Calculated properties

crystal	space group	case	functional	result	experiment
Sn2W2S4Te3Se	-	sheet	DFT-LDA	mean density of states in a window of roughly ±0.2 eV centred on EF 0.366 states/eV per atom	-
Ag4CuNiSn2	Pm	under biaxial strain of -3.6% in the (001) plane	DFT-LDA	mean density of states in a window of roughly ±0.2 eV centred on EF 0.382 states/eV per atom	-
zirconium titanate	I-4m2	under biaxial strain of +1.6% in the (001) plane	DFT (PBE)	strain energy per atom 4.930 meV per atom; ⟨σ∥⟩ (tension positive) 3.931 GPa	-
BaSr2Ru3O9	P4/mmm	under uniaxial strain of -3% in the [100] direction	DFT (PBE)	magnetization M 0.34 μ_B/atom	-
simple cubic tin	-	-	PET-OMAD-S (machine-learned potential)	mean atomic volume 27.8 Å3/atom	Sn (I41/amd): volume 27.06 Å³/atom (298 K, diffraction)
Cd2SSe	Pm	uniaxially strained by -1.5% along [100], zero transverse strain	DFT (PBE)	average electron effective mass 0.10 mₑ	-
Ge5S2Se3	Immm	-	r2SCAN meta-GGA	mean atomic volume 21.0 Å3/atom	-
Rb2VGe3O9	P63/m	-	PBE+U	lattice parameter a 7.132 angstrom; unit cell dimension c 10.45 angstrom	-
AlCoPtNi	Pmmm	under uniaxial strain of -1% in the [001] direction	DFT (PBE)	calculated energy band gap 0.00 eV	-
NaInF4	R-3m	-	DFT (PBE)	lattice parameter a 3.884 angstrom; unit cell dimension c 18.46 angstrom; D_calc 4.416 g cm⁻³; mean nearest-neighbor separation 2.209 angstrom	-
3C-barium ruthenate	-	-	DFT (PBEsol)	spin polarization ratio near the Fermi energy 3.43 %	-
CaMn2B2O6	I4/mcm	-	PBE+U	formation energy per atom -2.57 eV per atom	-